First-principles data

compound; symmetry; functional; remark; calculated band gap Eg [eV]; observed
OsIn32As7P24; P2; r2SCAN+rVV10; -; 0.54; -
Dy3NSe3; Pnma; r2SCAN+rVV10; 4f levels left out; 1.48; -
BaCuSF; P4/nmm; r²SCAN; -; 1.86; band gap 3.2 eV (optical measurement)
HfNiAu; Pnma; r²SCAN; -; 0.00; -
Nb8Rh23Ir; P4/mmm; r²SCAN; -; 0.00; -
Be7ZnSn8As16; I-4; r2SCANh; -; 1.44; -
SrPr2O4; Pnma; HSE; 4f levels left out; 4.66; -
CaZnSi3O8; P-1; HSE; -; 6.03; -
SrInAlTe4; I222; HSE; -; 1.81; -
C6H5N3; P21/m; r²SCAN; -; 2.94; -
RbNaTiO3; C2/c; r²SCAN; -; 4.07; -
Ca3VN3; Cmcm; HSE; -; 1.90; -
Zr4MoC5; R-3m; GGA-PBEsol; -; 0.00; -
CaPbCl4; C2/m; HSE06+D3; -; 4.60; -
Hf2TlN; P63/mmc; HSE; -; 0.00; -
RuZn16Sn15Sb16As16; P1; r2SCAN+rVV10; -; 0.39; -